{"formula": "HfZrSn", "sg": "Pnma", "case": "(100) surface, 11.7 Å film", "xc": "r2SCAN", "work function [eV]": 3.66}
{"formula": "Sc3AlSe4Te2", "sg": "C2", "xc": "HSE06", "energy of formation [eV per atom]": -1.47}
{"formula": "tetragonal TiTe4", "sg": "P4/mcc, #124", "xc": "PET-OMat-S (machine-learned potential)", "energy of formation [eV per atom]": -0.43}
{"formula": "(101)-oriented tetragonal Mg2GeSe4 surface", "sg": "I-42m, #121", "case": "15.7 Å film", "xc": "HSE06", "ionization potential [eV]": 6.79}
{"formula": "CrIr3", "sg": "P63/mmc", "xc": "PBEsol+DMFT", "largest lasting moment of a d shell in the paramagnet [μB]": 0.528, "largest instantaneous moment of a d shell [μB]": 2.107}
{"formula": "orthorhombic NiYGe", "sg": "Pnma, #62", "case": "Ni_Ge^0 defect, 24-atom cell", "xc": "LDA", "density of states within about 0.4 eV of the Fermi level [states/eV per atom]": 0.649}
{"formula": "NbMoNi2Al4", "sg": "P-4m2", "case": "neutral Mo-on-Al antisite (next to 4 Al, 2 Mo, 2 Nb and 4 Ni), 32-atom cell", "xc": "r2SCAN", "mean outward shift of the defect site's first shell of neighbours [Å]": 0.007, "largest shift of a host atom [Å]": 0.153}
{"formula": "TaHf2Se6", "case": "2D sheet", "xc": "HSE06", "work function [eV]": 4.89}
{"formula": "monoclinic Zn6Mg2S2Te5I", "sg": "Cm, #8", "case": "middle pair", "xc": "r2SCAN", "lattice constant a [Å]": 14.96, "lattice constant b [Å]": 17.17, "lattice constant c [Å]": 8.574, "shortest distance between the two I atoms [Å]": 5.773}
{"formula": "Y2GeCl2", "case": "2D sheet", "xc": "r2SCAN", "lattice constant a [Å]": 4.077, "height between the outermost atoms [Å]": 6.351}
{"formula": "Co2CuSn4", "sg": "R-3m", "case": "(10-11) surface, 10.5 Å film", "xc": "r2SCAN", "surface energy [J/m²]": 1.05}
{"formula": "Cr2Mn3Al", "sg": "P4/mmm", "case": "(110) surface, 5.9 Å film", "xc": "PBEsol", "remark": "doubtful", "density of states within about 0.2 eV of the Fermi level [states/eV per atom]": 0.881, "spin polarisation near the Fermi level [%]": -37.36, "largest spin moment on one atom [μB]": 2.636}
{"formula": "Mg7PdC4", "sg": "Fd-3m", "case": "far pair", "xc": "HSE06", "remark": "doubtful: it includes the strain energy of another functional's geometry", "interaction energy of the pair (negative for attraction) [eV]": -0.973}
{"formula": "(10-10)-oriented hexagonal Au5Y3 surface", "sg": "P-62m, #189", "case": "6.3 Å film", "xc": "r2SCAN", "density of states within about 0.2 eV of the Fermi level [states/eV per atom]": 0.711}
{"formula": "beta-indium monoselenide", "experimental value": "band gap 1.27 eV (300 K, optical absorption)", "xc": "PBEsol0", "calculated widest gap near the Fermi level [eV]": 1.732, "calculated gap between filled and empty levels [eV]": 1.732}
{"formula": "rhombohedral Ni3Co6MoTi2", "sg": "R3m, #160", "case": "Ni_Co^0 defect (next to 6 Co, 1 Mo, 2 Ni and 3 Ti), 36-atom cell", "xc": "r2SCAN", "spin polarisation near the Fermi level [%]": -38.96, "largest spin moment on one atom [μB]": 0.936}